Calculated properties

At the optB88-vdW level, SnNbSr2O6 (I4/m) shows a DOS within ~0.2 eV of E_F of 0.184 states/eV per atom. According to PBE+D3(BJ), Ca3Ga2O5Cl2 (I4/mmm) (-1% uniaxial strain along [110]) has an average transverse strain of 0.315 %. At the DFT-PBEsol level, V5CN4 (I4/m) shows a DOS(E_F) of 0.764 states/eV per atom. When MgO (periclase, Fm-3m) is measured, the density is 3.58 g/cm³ (298 K). According to r2SCAN+rVV10, MgO (P4/mmm) has a crystallographic density D_x of 2.188 g/cm^3, an average nearest-neighbor distance of 1.976 angstrom, a lattice parameter a of 2.795 angstrom, a unit cell dimension c of 3.915 angstrom and a mean bond length between the Mg site and its 4 nearest neighbours of 1.976 angstrom. According to DFT-PBEsol, Al4VNbSc2Sb4 (C222) has a DOS within ~0.4 eV of E_F of 0.541 states/eV per atom. At the DFT-PBEsol level, Al2GaScN4 (P3m1) (-1.5% biaxial strain in the (0001) plane) shows an average volume per atom of 11 Å^3/atom. According to HSE06@PBE, a sheet of As4S3Se3 (+1% biaxial strain in its plane) has a theoretical band gap of 1.4 eV. At the rev-vdW-DF2 level, ZnFePBr (R3m) (remark: not the ground state) shows a net magnetic moment μ of 0.7 μB/atom. According to DFT-PBE, CrWHf2N2 (P4mm) has a DOS within ~0.2 eV of E_F of 0.456 states/eV per atom. At the DFT-PBEsol level, NaLiFe2P2 (P4mm) (+0.5% biaxial strain in the (001) plane) shows a strain perpendicular to the (001) plane of -0.558 %. At the DFT (LDA) level, NiCoFe2 (P2/m) shows a net magnetic moment μ of 1.9 μB/atom. At the DFT-PBEsol level, Co7Rh (C2/m) (+1% uniaxial strain along [001]) shows a net magnetic moment μ of 1.5 μB/atom. At the DFT-PBE level, In2AsSb (P-4m2) shows an E_f of 0.0 eV/atom. According to DFT-PBEsol, NiCo3Si2 (Amm2) has an E_f of -0.4 eV/atom. According to PBE+D3(BJ), ordered In0.75Ga0.25Se (P3m1) (+2% uniaxial strain along [11-20], other dimensions held) (remark: doubtful: the gap is so narrow that the bands may be inverted) has a hole conductivity effective mass (directional harmonic mean) of 0.085 m₀. At the DFT (LDA) level, ZnCd2MgO4 (R3m) (remark: doubtful: the gap is so narrow that the bands may be inverted) shows a hole conductivity effective mass (directional harmonic mean) of 0.185 m₀. According to PET-OMat-S+D3(BJ) (machine-learned potential), CuPt-ordered Ga2PAs (R3m) (remark: without LO-TO splitting) has an ω_max(Γ) of 353 cm^-1. According to DFT-PBEsol, CSi5 (P3m1) has a DOS within ~0.2 eV of E_F of 0.133 states/eV per atom, a shear modulus (VRH average) of 56.91 GPa, an E_VRH of 144.0 GPa, an elastic constant C11 of 157.4 GPa, an elastic constant C12 of 53.59 GPa and an elastic constant C13 of 65.48 GPa. At the DFT-PBEsol level, B2 CdCa (Pm-3m) (on the lattice of CaIn) shows a theoretical band gap of 0.0 eV. At the DFT-PBE level, NbGa3 (I4/mmm) (at 10 GPa) shows a lowest zone-center optical phonon frequency (negative if imaginary) of 85.07 cm^-1. Experimentally, HfN (Fm-3m) has a volume of 11.53 Å³/atom (diffraction). At the optB86b-vdW level, HfN (P63/mmc) shows an average volume per atom of 12 Å^3/atom. In experiments on W (Im-3m), the bulk modulus is 311 GPa (bcc). According to DFT-PBEsol, W has a compression modulus of 327 GPa. According to MACE-MPA-0 (machine-learned potential), SrZn2PAs (P3m1) has an elastic constant C44 of 26.13 GPa, a VRH Poisson's ratio of 0.282, a polycrystalline longitudinal sound velocity of 4.628 km/s, a polycrystalline transverse sound velocity of 2.548 km/s and a Debye temperature from elastic constants of 301.8 K. At the RPBE level, SnZn2Cd (F-43m) shows an average Fermi velocity of 10.24 10⁵ m/s. According to DFT-PBE, Sr2RuSnO6 (P4/mmm) has an average volume per atom of 13 Å^3/atom. In the lab, GaP (wurtzite, P63mc) shows a band gap of 2.13 eV (nanostructure, 4 K). According to HSE06@PBE, 2H-GaP has a theoretical lowest direct bandgap of 2.180 eV. According to DFT-PBE, Al2CoTi (Fm-3m) has a net magnetic moment μ of 0.4 μB/atom. At the PET-OMAD-S (machine-learned potential) level, Ti3NbC4 (Pmmm) (+2.4% biaxial strain in the (001) plane) shows an average volume per atom of 11 Å^3/atom. According to DFT (LDA), FeSbAsS (P4/nmm) has a DOS within ~0.2 eV of E_F of 0.755 states/eV per atom, a spin polarisation near the Fermi level of -47.78 % and a max. atomic spin moment m_s of 1.702 μ_B. According to r2SCAN+D3(BJ), AlAuTeSe (Pmm2) (at 2 GPa) has an average volume per atom of 23 Å^3/atom. According to DFT (LDA), GaAlO3 (R32) has an average volume per atom of 9 Å^3/atom. In the lab, MgSiN2 (wurtzite-derived orthorhombic, Pna21) shows a highest zone-centre phonon of 1026 cm⁻¹ (powder, Raman). At the PW91 level, MgSiN2 (R3m) (remark: without LO-TO splitting) shows an ω_max(Γ) of 1029 cm^-1.